Calculated properties

Experimentally, GeO2 (amorphous) has a density of 3600 kg/m³. At the PBEsol level, β-quartz germanium dioxide shows a density ρ of 3.526 g/cm³ and an a of 5.381 Å. At the vdW-DF3-opt2 level, a neutral Ge-site vacancy (V_{Ge}) (site 3 of 7) in SnGe13 in Imm2, orthorhombic (28-atom supercell, Sn-rich conditions) (remark: doubtful: it includes the strain energy of another functional's geometry) shows a ΔEf of 1.37 eV. According to r2SCAN, MnGe2 in I4/mcm, tetragonal has a near-Fermi-level density of states (DOS, window half-width ≈ 0.2 eV) of 0.428 states/eV per atom, a spin polarization near the Fermi level of -16.25 % and a maximum site-projected spin moment of 2.513 Bohr magnetons. According to LDA, LaAgSeTe in R-3m, rhombohedral has a calculated band gap of 1.29 eV. According to r2SCAN, the (010) surface of Sc2Te3 in Immm (14.4 Å film) has an E_vac − E_CBM of 4.43 eV. At the PBEsol level, Li2HCl in R-3m, rhombohedral shows an electron effective mass of 0.45 m_e. According to HSE06, the (001) surface of Ag2SeO4 in Fddd (15.7 Å film) has a specific surface energy of 0.29 J/m2. According to r2SCAN-L, HfNb2MoC4 in C2/m, monoclinic has a near-Fermi-level density of states (DOS, window half-width ≈ 0.2 eV) of 0.436 states/eV per atom. At the BEEF-vdW level, Bi replacing W (Bi_{W}) in tetragonal barium tungstate (substituted fraction x = 1/4) (remark: doubtful: it includes the strain energy of another functional's geometry) shows an energy of substitution of 8.65 eV. When bulk ZrS (NaCl type, Fm-3m) is measured, the band gap is 0 eV (a metal, no gap). According to HSE03, a (100)-oriented surface of zirconium monosulfide in P4/nmm, tetragonal (12.5-Å-thick slab) has a calculated band gap of 0.00 eV. Experimentally, LaTiO3 (Pnma) has a volume of 12.52 Å³/atom (diffraction). According to PBEsol, orthorhombic LaTiO3 in Pnma has an average volume per atom of 12.0 A^3/atom. According to HSE06, a (11-20)-oriented surface of Sc2AsS in R-3m, rhombohedral (3.7-Å-thick slab) has a work function of 3.21 eV. According to LDA, Sb replacing In (Sb_{In}) in PdIn in Pm-3m, cubic (substituted fraction x = 1/16) has a near-Fermi-level density of states (DOS, window half-width ≈ 0.4 eV) of 0.326 states/eV per atom. According to r2SCAN, Zr replacing Al (Zr_{Al}) in high-temperature hexagonal barium aluminate (substituted fraction x = 1/12) has a net magnetic moment of the simulation cell (spin only) of 1 Bohr magnetons and a maximum site-projected spin moment of 0.063 Bohr magnetons. At the PBEsol level, a (110)-oriented surface of MoCo2Al in P4/mmm, tetragonal (9.5-Å-thick slab) shows a work function of 4.68 eV. According to r2SCAN, Y3Ag2Al in P-3m1 has a near-Fermi-level density of states (DOS, window half-width ≈ 0.2 eV) of 0.679 states/eV per atom. According to PBEsol, Hf replacing Zr (Hf_{Zr}) (7-fold site) in Zr5Sn4 in P63/mcm, hexagonal (substituted fraction x = 1/20) has a near-Fermi-level density of states (DOS, window half-width ≈ 0.4 eV) of 0.589 states/eV per atom. At the PBEsol level, a (001)-oriented surface of Cs2AgCl in Cmcm, orthorhombic (9.8-Å-thick slab) shows a specific surface energy of 0.20 J/m2. According to r2SCAN+rVV10, Cl replacing Te (Cl_{Te}) in Cu2AlTeSe2 in Cm, monoclinic (substituted fraction x = 1/6) has a near-Fermi-level density of states (DOS, window half-width ≈ 0.4 eV) of 0.486 states/eV per atom. At the PET-OMat-S (machine-learned potential) level, Co2Cu5 in Immm, orthorhombic shows an enthalpy of formation of 0.14 eV per atom. According to SevenNet-l3i5 (machine-learned potential), neutral antisite Si on the Ga sublattice (Si_{Ga}) in Ca2Ir2GaSi in P4mm, tetragonal (24-atom cell, μi = μi(pure element)) has a ΔEf of -0.70 eV. According to HSE06, a (001)-oriented surface of MgYPd in Pnma, orthorhombic (12.8-Å-thick slab) has a near-Fermi-level density of states (DOS, window half-width ≈ 0.2 eV) of 0.631 states/eV per atom. According to PBEsol, a (11-20)-oriented surface of K4HgP2 in R-3m, rhombohedral (14.0-Å-thick slab) has an ionization potential of 2.81 eV. According to HSE06, Fe replacing Pt (Fe_{Pt}) in L12 PtCu3 (25% Fe substitution) (remark: doubtful: the run may have ended in a false, metastable or unconverged electronic or spin state) has a near-Fermi-level density of states (DOS, window half-width ≈ 0.4 eV) of 0.238 states/eV per atom, a spin polarization near the Fermi level of -24.71 %, a net magnetic moment of the simulation cell (spin only) of 3.64 Bohr magnetons and a maximum site-projected spin moment of 3.389 Bohr magnetons.